Simulation summary

crystal  space group  system  theory  remark  result  experiment
Bi₂Te₃  Cm, #8  -  optB86b-vdW  -  atomic volume 35 A^3/atom  Bi2Te3 (R-3m): volume 33.95 Å³/atom (diffraction)
BN  F4̄3m, #216  platinum incorporated on the boron sublattice (Pt_B), 1 in every 27 substituted  mBJ  -  total magnetization of the cell 3 μ_B  -
Mg₅In (100)  Amm2, #38  6.5 Å thin film  r²SCAN  -  E_surf 0.8 J m-2  -
beta-SrCN2  R-3m  (10-10) surface, 5.7 Å film  HISS  -  IP 4.8 eV  -
Sc₂Pt₄AlGe  Amm2, #38  neutral platinum vacancy defect (Vac_Pt) (next to 1 Al, 2 Ge, 4 Pt and 4 Sc), simulation box of 24 atoms  rSCAN  -  DOS within ~0.4 eV of E_F 0.330 states/eV per atom  -
Ta₃VMn₂Os₂  I4mm, #107  -  MS-PBEl  doubtful: it includes the strain energy of another functional's geometry  E_form -0.3 eV per atom  -
Cu₃In₂ (0001)  P3̄m1, #164  21.5 Å thin film  PBEsol  -  computed band gap 0.0 eV  -
Ta₅Pt (010)  Cmmm, #65  20.2 Å thin film  BEEF-vdW  doubtful: it includes the strain energy of another functional's geometry  E_surf 3.0 J m-2  -